Relaxed structures from a DFT study of interstitial Au in La2O3 (Ia-3)

They can include metastable forms and reference structures, such as a clean host or a free molecule. Learned potentials proposed many of the starting structures, and made any amorphous part.

A periodic cell (AuLa32O48, charge +3), relaxed in r2SCAN with forces of up to 0.13 eV/Å left:
81
Lattice="0 0 -11.3787 0 11.3787 0 11.3787 0 0" pbc="T T T"
La 2.871 3.179 -11.374
O 9.887 10.071 -10.354
O 4.12 1.471 -10.222
O 7.275 4.274 -10.211
O 1.56 7.16 -10.217
O 10.205 1.679 -9.951
O 1.168 4.089 -9.914
O 4.505 9.751 -9.923
O 1.541 10.307 -9.857
O 7.154 1.196 -9.796
O 4.247 4.583 -9.799
O 7.154 7.581 -9.726
O 9.782 7.191 -9.47
La 5.661 2.853 -8.877
La 0.256 8.623 -8.882
La 8.902 0.179 -8.662
La 3.195 0.032 -8.54
La 2.492 5.655 -8.524
Au 8.535 8.532 -8.534
La 8.165 5.506 -8.401
La 0.026 2.836 -8.194
La 5.429 8.436 -8.187
O 7.284 9.87 -7.598
O 1.439 1.105 -7.266
O 9.917 4.494 -7.268
O 9.914 9.483 -7.339
O 4.522 1.597 -7.154
O 4.146 6.756 -7.207
O 6.859 4.008 -7.118
O 1.183 7.317 -7.144
O 9.795 1.414 -6.855
O 4.129 9.905 -6.85
O 1.566 4.215 -6.842
O 7.182 6.997 -6.712
La -0.001 0.003 -5.652
La 5.655 0.043 -5.684
La 2.821 2.508 -5.693
La 11.374 5.702 -5.687
La 8.541 3.131 -5.633
La 5.629 5.595 -5.633
La 2.834 8.183 -5.627
La 8.426 8.723 -5.482
O 1.557 9.914 -4.552
O 7.244 1.445 -4.54
O 9.781 7.125 -4.467
O 4.033 4.163 -4.444
O 1.098 1.526 -4.278
O 4.245 1.095 -4.179
O 10.223 4.114 -4.227
O 4.519 7.231 -4.192
O 6.782 9.822 -4.25
O 1.456 6.847 -4.096
O 9.886 10.164 -4.146
O 7.136 4.465 -4.042
La 0.026 8.532 -3.168
La 5.66 2.818 -3.144
La 8.214 0.038 -2.863
La 2.531 11.371 -2.865
La 8.852 5.648 -2.825
La 3.159 5.696 -2.822
La 0.027 2.87 -2.545
La 5.665 8.532 -2.521
O 9.932 1.222 -1.647
O 4.235 10.219 -1.59
O 6.843 1.573 -1.465
O 1.444 4.592 -1.509
O 7.182 6.901 -1.539
O 1.169 9.836 -1.497
O 4.589 4.16 -1.412
O 10.284 7.245 -1.438
O 1.655 1.525 -1.245
O 7.286 9.943 -1.22
O 9.824 4.243 -1.149
O 4.133 7.153 -1.136
La 8.64 8.345 -0.204
La 0.062 0.092 -0.055
La 8.521 2.559 -0.063
La 2.853 8.883 -0.061
La 0.034 5.644 -0.004
La 5.687 5.679 -0.036
La 5.695 11.369 0.001

A periodic cell (AuLa32O48, charge +1), relaxed in r2SCAN with forces of up to 0.17 eV/Å left:
81
Lattice="0 0 -11.3787 0 11.3787 0 11.3787 0 0" pbc="T T T"
La 2.825 3.147 -11.371
O 4.187 1.475 -10.247
O 7.275 4.225 -10.228
O 1.571 7.132 -10.218
O 9.726 9.88 -10.222
O 10.221 1.579 -9.953
O 1.312 10.038 -9.956
O 1.155 4.119 -9.917
O 6.834 7.25 -9.92
O 4.573 9.784 -9.924
O 7.154 1.164 -9.803
O 4.221 4.522 -9.802
O 9.883 6.778 -9.82
La 5.734 2.894 -8.886
La 11.28 8.387 -8.847
La 3.615 0.003 -8.527
La 8.845 0 -8.536
La 2.527 5.689 -8.532
La 8.174 5.687 -8.533
Au 0.848 11.37 -8.54
La 11.289 2.982 -8.223
La 5.733 8.484 -8.186
O 9.888 4.592 -7.254
O 4.224 6.855 -7.266
O 7.153 10.216 -7.265
O 6.834 4.124 -7.15
O 1.149 7.255 -7.152
O 1.343 1.32 -7.128
O 4.582 1.593 -7.145
O 10.22 9.8 -7.119
O 9.739 1.498 -6.847
O 1.575 4.238 -6.85
O 7.274 7.152 -6.843
O 4.19 9.905 -6.814
La 2.855 2.551 -5.65
La 8.509 3.194 -5.678
La 0.009 5.689 -5.661
La 5.675 5.698 -5.675
La 2.822 8.227 -5.701
La 8.534 8.844 -5.681
La 5.742 0.002 -5.629
La 11.269 0.048 -5.534
O 7.286 1.47 -4.504
O 4.089 4.226 -4.528
O 9.79 7.144 -4.529
O 1.555 9.948 -4.542
O 1.187 1.614 -4.188
O 10.208 4.101 -4.223
O 4.502 7.284 -4.236
O 6.857 9.785 -4.224
O 4.235 1.176 -4.096
O 7.126 4.534 -4.096
O 1.47 6.854 -4.105
O 9.892 10.2 -4.052
La 5.684 2.857 -3.155
La 0.002 8.505 -3.179
La 8.843 5.689 -2.852
La 3.166 5.684 -2.846
La 2.531 11.375 -2.842
La 8.186 11.376 -2.838
La 0.003 2.869 -2.515
La 5.683 8.515 -2.537
O 9.891 1.179 -1.64
O 1.469 4.518 -1.586
O 7.126 6.838 -1.595
O 4.237 10.201 -1.59
O 6.853 1.591 -1.465
O 4.504 4.09 -1.457
O 10.207 7.271 -1.471
O 1.183 9.761 -1.506
O 9.787 4.232 -1.169
O 4.086 7.147 -1.165
O 7.276 9.903 -1.18
O 1.553 1.427 -1.149
La 11.266 11.324 -0.161
La 5.737 0 -0.057
La 8.532 2.53 -0.01
La 0.007 5.681 -0.032
La 5.669 5.676 -0.016
La 8.509 8.184 -0.014
La 2.854 8.826 -0.033

A periodic cell (AuLa32O48, charge -1), relaxed in r2SCAN with forces of up to 0.13 eV/Å left:
81
Lattice="0 0 -11.3787 0 11.3787 0 11.3787 0 0" pbc="T T T"
La 5.72 11.344 -11.343
O 9.964 9.912 -10.498
O 4.113 1.429 -10.212
O 7.279 4.171 -10.22
O 1.613 7.157 -10.238
O 9.914 6.562 -9.962
O 10.24 1.613 -9.91
O 1.176 4.084 -9.935
O 6.568 7.102 -9.914
O 4.543 9.794 -9.876
O 7.19 1.143 -9.795
O 4.221 4.471 -9.783
O 1.517 10.218 -9.791
La 5.689 2.803 -8.862
La 0.052 8.545 -8.914
La 2.518 5.679 -8.561
La 3.17 0.006 -8.505
La 8.92 0.054 -8.521
La 8.151 5.633 -8.544
Au 8.539 8.527 -8.528
La 11.376 2.884 -8.205
La 5.634 8.518 -8.147
O 1.466 1.215 -7.284
O 9.878 4.543 -7.27
O 4.171 6.844 -7.275
O 6.828 4.073 -7.158
O 1.144 7.271 -7.192
O 10.499 9.965 -7.153
O 4.51 1.603 -7.133
O 7.155 10.494 -7.104
O 1.573 4.258 -6.855
O 9.789 1.517 -6.845
O 4.074 9.91 -6.828
O 7.102 7.155 -6.565
La 0.017 0.057 -5.665
La 2.836 2.545 -5.686
La 8.503 3.172 -5.68
La 5.633 5.664 -5.672
La 11.346 5.723 -5.722
La 2.801 8.204 -5.691
La 5.666 0.017 -5.634
La 8.518 8.915 -5.63
O 7.286 1.465 -4.473
O 4.06 4.211 -4.486
O 9.798 7.191 -4.543
O 1.604 9.935 -4.513
O 10.211 4.117 -4.258
O 1.205 1.627 -4.213
O 4.47 7.283 -4.223
O 6.847 9.793 -4.169
O 4.214 1.204 -4.062
O 7.132 4.514 -4.085
O 1.43 6.854 -4.115
O 9.911 10.239 -4.074
La 0.009 8.561 -3.171
La 5.688 2.837 -3.146
La 3.144 5.683 -2.852
La 8.858 5.696 -2.886
La 2.546 0.003 -2.837
La 8.208 0 -2.8
La 0.004 2.852 -2.547
La 5.679 8.501 -2.518
O 9.939 1.177 -1.603
O 1.475 4.484 -1.628
O 7.155 6.828 -1.61
O 4.261 10.212 -1.575
O 4.484 4.058 -1.478
O 10.221 7.276 -1.516
O 1.216 9.783 -1.468
O 6.855 1.573 -1.429
O 1.628 1.476 -1.204
O 9.781 4.221 -1.218
O 4.082 7.13 -1.176
O 7.272 9.876 -1.144
La 0.023 5.67 -0.058
La 8.548 8.15 -0.056
La 0.057 0.021 -0.016
La 8.563 2.516 -0.007
La 2.852 3.145 -0.004
La 5.669 5.629 -0.023
La 2.886 8.861 -0.002

A periodic cell (AuLa32O48, charge -3), relaxed in r2SCAN with forces of up to 0.21 eV/Å left:
81
Lattice="0 0 -11.3787 0 11.3787 0 11.3787 0 0" pbc="T T T"
La 2.863 8.855 -11.368
La 5.799 11.272 -11.27
O 10.05 9.848 -10.577
O 4.132 1.418 -10.196
O 7.272 4.167 -10.246
O 1.614 7.132 -10.241
O 9.833 6.481 -10.058
O 10.24 1.613 -9.934
O 1.185 4.063 -9.94
O 4.474 9.782 -9.871
O 7.196 1.217 -9.781
O 4.209 4.45 -9.797
O 6.47 7.004 -9.828
O 1.52 10.253 -9.807
La 5.695 2.821 -8.858
La 0.027 8.522 -8.871
La 8.882 0.012 -8.555
La 2.538 5.676 -8.557
La 3.152 0.011 -8.509
La 8.187 5.669 -8.515
Au 8.541 8.527 -8.528
La 11.37 2.866 -8.21
La 5.667 8.545 -8.197
O 1.48 1.238 -7.269
O 9.872 4.47 -7.284
O 4.169 6.815 -7.261
O 1.217 7.288 -7.195
O 10.6 10.066 -7.244
O 4.506 1.621 -7.127
O 6.829 4.072 -7.136
O 7.234 10.579 -7.009
O 1.554 4.27 -6.872
O 9.793 1.519 -6.822
O 4.073 9.934 -6.826
O 7.014 7.223 -6.488
La 11.267 5.799 -5.797
La 0.01 0.068 -5.666
La 2.837 2.571 -5.689
La 8.508 3.16 -5.675
La 5.622 5.661 -5.677
La 2.826 8.213 -5.692
La 8.54 8.872 -5.662
La 5.668 0.014 -5.626
O 7.274 1.478 -4.455
O 4.052 4.214 -4.466
O 9.779 7.199 -4.47
O 1.618 9.944 -4.506
O 10.197 4.132 -4.267
O 1.221 1.636 -4.217
O 4.456 7.267 -4.209
O 6.812 9.798 -4.168
O 4.213 1.218 -4.055
O 7.123 4.508 -4.063
O 1.423 6.87 -4.131
O 9.928 10.24 -4.076
La 0.011 8.557 -3.155
La 5.686 2.833 -3.125
La 3.119 5.687 -2.854
La 8.86 5.696 -2.867
La 2.57 0 -2.832
La 8.207 11.37 -2.819
La 0.004 2.858 -2.568
La 5.671 8.501 -2.534
O 9.946 1.181 -1.627
O 1.476 4.469 -1.634
O 7.139 6.826 -1.609
O 4.266 10.196 -1.554
O 4.47 4.051 -1.473
O 10.252 7.268 -1.513
O 1.232 9.794 -1.481
O 6.87 1.556 -1.424
O 1.635 1.474 -1.222
O 9.794 4.206 -1.234
O 4.066 7.123 -1.178
O 7.285 9.866 -1.216
La 0.021 5.668 -0.06
La 0.066 0.023 -0.016
La 8.558 2.526 -0.014
La 2.855 3.119 -0.002
La 5.676 5.619 -0.022
La 8.522 8.198 -0.021

A periodic cell (AuLa32O48, charge -2, atomic moments summing to 0.4 μB), relaxed in r2SCAN with forces of up to 0.15 eV/Å left:
81
Lattice="0 0 -11.3787 0 11.3787 0 11.3787 0 0" pbc="T T T"
La 2.875 8.861 -11.372
La 5.771 11.297 -11.294
O 10.015 9.879 -10.538
O 4.127 1.421 -10.213
O 7.275 4.169 -10.235
O 1.613 7.146 -10.239
O 9.877 6.526 -10.017
O 10.24 1.612 -9.922
O 1.179 4.075 -9.936
O 6.527 7.048 -9.876
O 4.505 9.786 -9.871
O 7.197 1.183 -9.785
O 4.214 4.461 -9.787
O 1.519 10.236 -9.794
La 5.694 2.811 -8.863
La 0.034 8.533 -8.897
La 2.527 5.68 -8.558
La 3.165 0.012 -8.508
La 8.899 0.029 -8.537
La 8.169 5.652 -8.53
Au 8.54 8.527 -8.528
La 11.372 2.875 -8.206
La 5.659 8.536 -8.17
O 1.473 1.226 -7.279
O 9.872 4.502 -7.281
O 4.172 6.833 -7.271
O 1.183 7.282 -7.196
O 10.542 10.019 -7.192
O 4.51 1.613 -7.13
O 6.827 4.073 -7.146
O 7.189 10.536 -7.051
O 1.56 4.267 -6.855
O 9.792 1.517 -6.832
O 4.074 9.921 -6.828
O 7.05 7.189 -6.527
La 11.294 5.772 -5.773
La 0.015 0.063 -5.664
La 2.838 2.553 -5.688
La 8.508 3.166 -5.678
La 5.625 5.663 -5.673
La 2.813 8.205 -5.694
La 8.534 8.895 -5.653
La 5.665 0.015 -5.627
O 7.281 1.473 -4.463
O 4.05 4.213 -4.476
O 9.787 7.196 -4.504
O 1.613 9.936 -4.511
O 10.213 4.128 -4.267
O 1.214 1.635 -4.214
O 4.462 7.279 -4.214
O 6.832 9.794 -4.169
O 4.213 1.211 -4.053
O 7.129 4.509 -4.075
O 1.421 6.852 -4.13
O 9.921 10.238 -4.075
La 0.011 8.557 -3.163
La 5.687 2.836 -3.136
La 3.134 5.687 -2.851
La 8.861 5.695 -2.878
La 2.554 -0.001 -2.836
La 8.207 11.372 -2.811
La 0.001 2.851 -2.554
La 5.678 8.506 -2.524
O 9.939 1.177 -1.613
O 1.474 4.475 -1.637
O 7.146 6.827 -1.611
O 4.268 10.213 -1.558
O 4.475 4.051 -1.476
O 10.233 7.273 -1.517
O 1.225 9.787 -1.474
O 6.854 1.558 -1.422
O 1.636 1.474 -1.212
O 9.787 4.214 -1.226
O 4.075 7.13 -1.177
O 7.28 9.871 -1.183
La 0.024 5.672 -0.063
La 0.063 0.022 -0.015
La 8.559 2.521 -0.011
La 2.85 3.135 -0.002
La 5.672 5.623 -0.024
La 8.531 8.171 -0.03

A periodic cell (AuLa32O48, charge +2, atomic moments summing to 0.9 μB), relaxed in r2SCAN with forces of up to 0.13 eV/Å left:
81
Lattice="0 0 -11.3787 0 11.3787 0 11.3787 0 0" pbc="T T T"
La 0.008 5.668 -11.363
La 5.692 11.368 -11.374
O 9.863 10.038 -10.328
O 4.111 1.472 -10.226
O 7.271 4.249 -10.22
O 1.582 7.155 -10.22
O 10.21 1.658 -9.935
O 1.164 4.098 -9.909
O 4.51 9.765 -9.917
O 7.149 1.188 -9.796
O 4.242 4.572 -9.799
O 7.032 7.429 -9.814
O 1.521 10.282 -9.841
O 9.85 7.062 -9.624
La 5.662 2.848 -8.878
La 0.196 8.598 -8.884
La 8.889 0.156 -8.618
La 3.186 0.023 -8.543
La 2.503 5.665 -8.523
Au 8.534 8.532 -8.533
La 8.178 5.53 -8.448
La 0.025 2.838 -8.19
La 5.491 8.468 -8.182
O 7.217 10.003 -7.442
O 1.444 1.114 -7.269
O 9.919 4.5 -7.271
O 10.035 9.637 -7.252
O 4.527 1.587 -7.159
O 4.167 6.785 -7.224
O 6.856 4.029 -7.132
O 1.177 7.301 -7.15
O 9.797 1.439 -6.847
O 1.576 4.215 -6.842
O 4.105 9.912 -6.845
O 7.204 7.027 -6.738
La 5.683 0.021 -5.704
La 2.827 2.496 -5.693
La 11.375 5.699 -5.692
La 11.368 11.365 -5.677
La 8.541 3.144 -5.646
La 5.644 5.621 -5.65
La 2.836 8.185 -5.646
La 8.465 8.771 -5.516
O 7.258 1.446 -4.54
O 4.049 4.174 -4.464
O 9.791 7.13 -4.483
O 1.557 9.908 -4.548
O 1.111 1.533 -4.267
O 4.245 1.101 -4.168
O 10.225 4.112 -4.226
O 4.52 7.243 -4.202
O 6.805 9.821 -4.236
O 7.139 4.478 -4.062
O 1.46 6.843 -4.101
O 9.897 10.181 -4.116
La 5.667 2.821 -3.157
La 0.022 8.526 -3.163
La 2.523 11.37 -2.866
La 8.21 0.032 -2.849
La 3.167 5.695 -2.821
La 8.858 5.656 -2.837
La 0.022 2.867 -2.533
La 5.668 8.537 -2.525
O 9.93 1.21 -1.625
O 7.171 6.884 -1.57
O 4.23 10.222 -1.587
O 6.843 1.575 -1.463
O 1.443 4.586 -1.521
O 10.263 7.246 -1.451
O 1.167 9.823 -1.486
O 4.579 4.153 -1.424
O 1.637 1.511 -1.225
O 7.276 9.936 -1.205
O 9.812 4.242 -1.148
O 4.13 7.159 -1.14
La 8.601 8.294 -0.17
La 0.045 0.064 -0.037
La 8.525 2.546 -0.043
La 2.863 3.188 -0.002
La 5.698 5.7 -0.012
La 2.851 8.881 -0.042

A periodic cell (AuLa32O48, charge +4, atomic moments summing to 0.9 μB), relaxed in r2SCAN with forces of up to 0.19 eV/Å left:
81
Lattice="0 0 -11.3787 0 11.3787 0 11.3787 0 0" pbc="T T T"
La 2.861 3.172 -11.377
O 4.115 1.474 -10.224
O 7.258 4.258 -10.247
O 1.566 7.155 -10.194
O 9.787 10.003 -10.197
O 10.19 1.631 -9.927
O 1.172 4.089 -9.915
O 4.479 9.764 -9.944
O 1.5 10.301 -9.85
O 7.139 1.205 -9.782
O 4.235 4.568 -9.817
O 7.165 7.593 -9.747
O 9.79 7.196 -9.462
La 5.648 2.855 -8.873
La 0.283 8.601 -8.83
La 8.85 0.229 -8.574
La 3.178 0.043 -8.55
La 8.217 5.457 -8.491
La 2.51 5.644 -8.517
Au 8.533 8.532 -8.534
La 0.04 2.832 -8.194
La 5.404 8.464 -8.236
O 7.277 9.868 -7.605
O 9.929 4.482 -7.284
O 9.901 9.472 -7.319
O 1.452 1.119 -7.249
O 4.52 1.595 -7.153
O 4.187 6.764 -7.216
O 6.876 4.056 -7.14
O 1.208 7.302 -7.123
O 7.279 7.063 -6.87
O 4.12 9.911 -6.873
O 9.809 1.43 -6.819
O 1.573 4.211 -6.841
La 5.628 0.044 -5.667
La 2.834 2.513 -5.692
La -0.001 5.69 -5.686
La 0.028 0.029 -5.633
La 8.545 3.148 -5.636
La 5.656 5.62 -5.646
La 2.857 8.19 -5.625
La 8.465 8.771 -5.446
O 7.238 1.454 -4.556
O 4.106 4.215 -4.525
O 9.771 7.124 -4.469
O 1.577 9.919 -4.53
O 1.119 1.538 -4.251
O 4.24 1.118 -4.156
O 10.223 4.11 -4.215
O 4.549 7.234 -4.208
O 6.784 9.827 -4.247
O 7.15 4.501 -4.07
O 1.466 6.846 -4.102
O 9.9 10.171 -4.142
La 5.682 2.832 -3.164
La 0.035 8.521 -3.166
La 8.203 0.049 -2.869
La 8.864 5.638 -2.818
La 3.165 5.692 -2.844
La 2.523 11.375 -2.843
La 0.009 2.856 -2.526
La 5.654 8.543 -2.523
O 9.919 1.187 -1.619
O 4.223 10.22 -1.586
O 6.844 1.577 -1.474
O 1.45 4.567 -1.532
O 7.167 6.895 -1.545
O 1.137 9.832 -1.48
O 4.571 4.149 -1.44
O 10.283 7.24 -1.439
O 1.581 1.473 -1.162
O 4.111 7.148 -1.157
O 7.295 9.943 -1.219
O 9.831 4.233 -1.133
La 8.601 8.296 -0.241
La 8.521 2.541 -0.053
La 5.659 5.657 -0.056
La 2.83 8.876 -0.064
La 0.031 0.068 -0.04
La 0.063 5.642 -0.022
La 5.689 11.377 -0.001

A periodic cell (AuLa32O48, charge +5), relaxed in r2SCAN with forces of up to 0.13 eV/Å left:
81
Lattice="0 0 -11.3787 0 11.3787 0 11.3787 0 0" pbc="T T T"
La 5.692 11.377 -11.373
O 7.23 4.241 -10.301
O 4.111 1.474 -10.223
O 1.563 7.159 -10.168
O 4.448 9.769 -9.953
O 10.169 1.563 -9.908
O 1.174 4.081 -9.915
O 9.434 9.797 -9.883
O 7.114 1.238 -9.767
O 4.223 4.571 -9.839
O 7.185 7.634 -9.798
O 1.447 10.302 -9.836
O 9.799 7.182 -9.429
La 5.619 2.877 -8.872
La 0.302 8.581 -8.782
La 8.282 5.387 -8.581
La 3.167 0.055 -8.548
La 8.784 0.3 -8.484
La 2.523 5.635 -8.517
Au 8.534 8.533 -8.53
La 5.385 8.486 -8.283
La 0.069 2.806 -8.194
O 7.268 9.884 -7.633
O 9.954 4.448 -7.302
O 9.886 9.433 -7.266
O 1.464 1.113 -7.227
O 4.515 1.605 -7.151
O 6.898 4.123 -7.159
O 4.242 6.765 -7.23
O 7.633 7.268 -7.181
O 1.239 7.298 -7.114
O 4.124 9.909 -6.897
O 9.838 1.445 -6.764
O 1.575 4.212 -6.843
La 5.607 0.048 -5.659
La 2.834 2.524 -5.689
La 11.373 5.692 -5.694
La 0.05 0.03 -5.608
La 8.552 3.168 -5.634
La 5.654 5.604 -5.641
La 2.878 8.195 -5.622
La 8.483 8.786 -5.385
O 7.228 1.465 -4.574
O 4.139 4.234 -4.558
O 1.608 9.916 -4.516
O 9.768 7.115 -4.449
O 1.133 1.541 -4.235
O 10.226 4.113 -4.212
O 4.572 7.228 -4.226
O 6.762 9.839 -4.241
O 4.235 1.129 -4.145
O 7.149 4.514 -4.083
O 1.474 6.842 -4.115
O 9.911 10.17 -4.126
La 5.682 2.833 -3.163
La 0.055 8.518 -3.166
La 8.197 0.065 -2.88
La 3.163 5.689 -2.855
La 8.87 5.621 -2.81
La 2.529 11.377 -2.833
La 0.005 2.853 -2.526
La 5.634 8.547 -2.524
O 9.918 1.17 -1.606
O 7.158 6.897 -1.56
O 4.216 10.223 -1.573
O 6.842 1.573 -1.478
O 4.556 4.144 -1.454
O 1.454 4.557 -1.545
O 1.116 9.84 -1.464
O 10.304 7.229 -1.447
O 4.081 7.151 -1.172
O 7.3 9.953 -1.237
O 1.547 1.452 -1.131
O 9.84 4.223 -1.114
La 8.584 8.283 -0.303
La 8.515 2.52 -0.056
La 5.637 5.654 -0.081
La 2.808 8.871 -0.067
La 0.034 0.081 -0.047
La 2.856 3.161 -0.002
La 0.084 5.64 -0.032

A periodic cell (AuLa32O48, charge +2, atomic moments summing to 0.9 μB), relaxed in r2SCAN with forces of up to 0.14 eV/Å left:
81
Lattice="0 0 -11.3787 0 11.3787 0 11.3787 0 0" pbc="T T T"
La 11.354 0.005 -11.362
La 8.534 2.515 -11.355
La 5.681 5.691 -11.358
O 4.127 1.5 -10.239
O 7.269 4.226 -10.209
O 1.583 7.079 -10.191
O 9.822 9.894 -10.182
O 4.593 9.837 -9.971
O 10.232 1.561 -9.899
O 1.147 4.053 -9.914
O 6.88 7.284 -9.918
O 7.158 1.153 -9.794
O 4.217 4.517 -9.762
O 9.878 6.785 -9.82
O 1.63 9.92 -9.514
La 5.717 2.858 -8.867
La 11.19 8.431 -8.794
La 8.867 0.019 -8.517
La 3.231 0.174 -8.511
La 2.453 5.503 -8.531
La 8.195 5.666 -8.524
Au 2.844 8.526 -8.509
La 11.342 2.829 -8.172
La 5.877 8.632 -8.248
O 4.064 7.129 -7.506
O 1.466 1.168 -7.279
O 9.904 4.535 -7.244
O 7.185 10.279 -7.217
O 4.534 1.628 -7.126
O 6.829 4.124 -7.144
O 1.097 7.222 -7.074
O 10.181 9.775 -7.123
O 7.245 7.171 -6.858
O 4.102 9.977 -6.851
O 9.789 1.462 -6.831
O 1.553 4.182 -6.801
La 8.522 3.178 -5.684
La 5.702 5.682 -5.685
La -0.001 11.373 -5.687
La 5.695 0.028 -5.639
La 2.836 2.518 -5.638
La 11.357 5.656 -5.626
La 8.531 8.863 -5.632
La 2.795 8.223 -5.512
O 7.264 1.48 -4.516
O 4.109 4.248 -4.547
O 9.78 7.143 -4.489
O 1.577 9.921 -4.476
O 1.148 1.571 -4.207
O 10.184 4.078 -4.198
O 7.106 4.592 -4.156
O 4.53 7.265 -4.246
O 6.853 9.821 -4.205
O 4.226 1.183 -4.058
O 9.918 10.224 -4.091
O 1.455 6.871 -4.039
La 5.696 2.863 -3.163
La 11.336 8.537 -3.127
La 2.507 0.027 -2.821
La 8.218 0.016 -2.835
La 3.174 5.656 -2.832
La 8.841 5.672 -2.83
La 11.363 2.824 -2.503
La 5.725 8.528 -2.531
O 1.453 4.5 -1.602
O 7.145 6.843 -1.568
O 4.226 10.191 -1.618
O 9.954 1.093 -1.504
O 6.879 1.61 -1.466
O 4.534 4.112 -1.456
O 10.207 7.245 -1.455
O 1.15 9.798 -1.408
O 9.796 4.208 -1.15
O 4.104 7.146 -1.182
O 7.289 9.921 -1.174
O 1.569 1.441 -1.113
La 2.886 8.841 -0.136
La 5.706 0.027 -0.033
La 2.849 3.169 -0.021
La 11.364 5.659 -0.019
La 8.531 8.199 -0.025

A periodic cell (AuLa32O48, atomic moments summing to 0.8 μB), relaxed in r2SCAN with forces of up to 0.12 eV/Å left:
81
Lattice="0 0 -11.3787 0 11.3787 0 11.3787 0 0" pbc="T T T"
La 0.026 0 -11.374
La 11.374 5.715 -11.374
La 8.56 8.22 -11.375
La 2.844 8.882 -11.368
La 8.632 2.507 -11.339
La 2.772 3.207 -11.337
La 5.651 5.815 -11.31
La 5.743 11.295 -11.311
O 1.591 7.168 -10.217
O 9.809 9.929 -10.218
O 4.006 1.432 -10.139
O 7.382 4.286 -10.144
O 10.272 1.588 -9.894
O 1.132 4.127 -9.895
O 6.867 7.325 -9.903
O 4.546 9.776 -9.905
O 9.935 6.876 -9.786
O 1.467 10.222 -9.785
O 7.196 1.107 -9.712
O 4.204 4.607 -9.713
La 0.011 8.551 -8.855
La 5.698 2.86 -8.836
La 2.506 5.718 -8.507
La 8.237 5.718 -8.514
La 3.164 11.376 -8.513
La 8.9 11.376 -8.507
La 0.013 2.858 -8.174
La 5.701 8.547 -8.178
O 1.469 1.171 -7.263
O 9.934 4.543 -7.264
O 4.224 6.884 -7.263
O 7.177 10.211 -7.263
O 4.543 1.588 -7.139
O 6.858 4.125 -7.14
O 1.156 7.304 -7.135
O 10.246 9.794 -7.132
O 9.821 1.476 -6.826
O 1.578 4.244 -6.829
O 7.277 7.173 -6.834
O 4.125 9.919 -6.832
La 0.027 0.006 -5.678
La 2.843 2.526 -5.712
La 8.561 3.2 -5.708
La 5.693 5.727 -5.708
La 11.374 5.713 -5.677
La 2.842 8.238 -5.685
La 8.558 8.856 -5.688
La 5.706 11.367 -5.707
O 7.284 1.478 -4.585
O 4.116 4.24 -4.586
O 9.787 7.153 -4.503
O 1.614 9.944 -4.504
O 1.184 1.596 -4.218
O 10.221 4.124 -4.215
O 4.523 7.307 -4.231
O 6.881 9.794 -4.23
O 4.234 1.165 -4.139
O 7.166 4.552 -4.138
O 1.445 6.884 -4.114
O 9.954 10.212 -4.115
La 5.701 2.86 -3.369
La 0.012 8.549 -3.164
La 3.152 5.742 -2.874
La 8.257 11.354 -2.866
La 2.548 0.027 -2.823
La 8.852 5.691 -2.823
La 0.015 2.86 -2.522
La 5.704 8.548 -2.524
O 9.972 1.16 -1.574
O 7.023 1.449 -1.59
O 4.392 4.285 -1.586
O 1.436 4.559 -1.576
O 7.138 6.856 -1.556
O 4.263 10.242 -1.559
O 10.222 7.283 -1.463
O 1.182 9.809 -1.461
O 4.099 7.21 -1.164
O 7.297 9.895 -1.16
O 1.598 1.493 -1.149
O 9.806 4.223 -1.149
Au 5.702 2.864 -0.48

A periodic cell (AuLa32O48, atomic moments summing to 0.8 μB), relaxed in r2SCAN with forces of up to 0.21 eV/Å left:
81
Lattice="0 0 -11.3787 0 11.3787 0 11.3787 0 0" pbc="T T T"
La 5.706 11.362 -11.376
O 9.884 9.94 -10.356
O 7.258 4.166 -10.261
O 4.108 1.446 -10.233
O 1.635 7.151 -10.247
O 6.726 7.189 -9.961
O 10.233 1.597 -9.923
O 1.18 4.087 -9.941
O 9.937 6.704 -9.933
O 4.547 9.796 -9.912
O 7.171 1.142 -9.804
O 4.229 4.495 -9.807
O 1.521 10.24 -9.829
La 5.673 2.804 -8.887
La 0.148 8.545 -8.942
La 8.158 5.537 -8.573
La 2.533 5.666 -8.555
La 3.185 0.01 -8.533
La 8.895 0.037 -8.55
Au 8.72 8.353 -8.322
La 0.013 2.857 -8.218
La 5.648 8.528 -8.198
O 1.466 1.175 -7.291
O 9.89 4.509 -7.303
O 4.21 6.843 -7.292
O 4.514 1.597 -7.157
O 6.838 4.057 -7.171
O 1.179 7.283 -7.201
O 7.128 10.332 -7.207
O 10.351 9.889 -7.143
O 9.796 1.48 -6.863
O 1.572 4.244 -6.861
O 4.09 9.911 -6.856
O 7.183 7.124 -6.749
La 0.018 0.023 -5.687
La 5.677 0.021 -5.684
La 2.833 2.529 -5.7
La 8.531 3.158 -5.688
La 5.666 5.673 -5.694
La 11.344 5.723 -5.748
La 2.84 8.198 -5.7
La 8.512 8.92 -5.522
O 7.284 1.46 -4.511
O 4.09 4.218 -4.534
O 9.788 7.182 -4.525
O 1.604 9.921 -4.53
O 10.225 4.121 -4.265
O 1.181 1.596 -4.236
O 4.517 7.274 -4.238
O 6.82 9.821 -4.176
O 4.221 1.184 -4.102
O 7.146 4.515 -4.114
O 1.442 6.844 -4.143
O 9.92 10.229 -4.068
La 5.689 2.842 -3.176
La 0.029 8.536 -3.166
La 2.537 0.005 -2.853
La 3.155 5.681 -2.877
La 8.865 5.682 -2.871
La 8.201 0.015 -2.808
La 0.007 2.848 -2.553
La 5.684 8.514 -2.516
O 9.931 1.173 -1.608
O 1.471 4.503 -1.63
O 7.16 6.838 -1.614
O 4.249 10.216 -1.594
O 6.855 1.582 -1.459
O 4.503 4.086 -1.495
O 10.227 7.269 -1.501
O 1.196 9.787 -1.473
O 1.607 1.472 -1.2
O 9.798 4.218 -1.196
O 4.093 7.136 -1.194
O 7.277 9.899 -1.152
La 0.029 0.018 -0.034
La 8.556 2.502 -0.022
La 2.849 3.158 -0.024
La 0.026 5.673 -0.048
La 5.674 5.658 -0.032
La 8.544 8.169 -0.038
La 2.893 8.868 -0.031
